Calculated properties

1. WGeSi (space group I4mm), at 6 GPa: DFT-PBEsol average volume per atom 13.7 Å3/atom
2. hcp Ru (space group P63/mmc), under 2 GPa: EAM (force field) average volume per atom 13.5 Å3/atom; vs expt.: Ru (P63/mmc) at ambient pressure: volume = 13.57 Å³/atom (diffraction)
3. WTiO4 (space group Cmmm), under biaxial strain of +2% in the (010) plane: CHGNet 0.3.0 (machine-learned potential) (remark: doubtful: it relaxed to a cell whose proportions differ from the given one's by over 8%) average volume per atom 11.9 Å3/atom
4. W3ReS4Se4 (space group P3m1): rev-vdW-DF2 average volume per atom 19.3 Å3/atom
5. Sn5C4Ge (space group R3m): PET-OMAD-S (machine-learned potential) (remark: doubtful: it relaxed to a cell whose proportions differ from the given one's by over 8%) average volume per atom 17.9 Å3/atom
6. ZrGeTiSiO8 (space group I-4m2), under 10 GPa: DFT-PBEsol average volume per atom 10.4 Å3/atom
7. SnO (space group Cmc21), under 3 GPa: PBE+D3(BJ) average volume per atom 16.1 Å3/atom; vs expt.: SnO (Cmc21) at ambient pressure: volume = 19.88 Å³/atom (diffraction)
8. ZrSi3C4 (space group R3m): GFN1-xTB (tight binding) average volume per atom 13.3 Å3/atom
9. Sc5InN6 (space group C2/m), under biaxial strain of +0.8% in the (001) plane: MACE-MPA-0+D3(BJ) (machine-learned potential) average volume per atom 11.5 Å3/atom
10. Ga3AlO6 (space group R3), under biaxial strain of -3% in the (0001) plane: DFT-PBE average volume per atom 9.4 Å3/atom
11. hcp Ta (space group P63/mmc): EAM (force field) (remark: doubtful: it relaxed to a cell whose proportions differ from the given one's by over 8%) average volume per atom 18.6 Å3/atom; vs expt.: Ta (P-421m): volume = 18.34 Å³/atom (diffraction)
12. K2PdCl4 (space group P4/mmm): DFT-PBEsol average volume per atom 28.5 Å3/atom; vs expt.: volume = 28.77 Å³/atom (diffraction)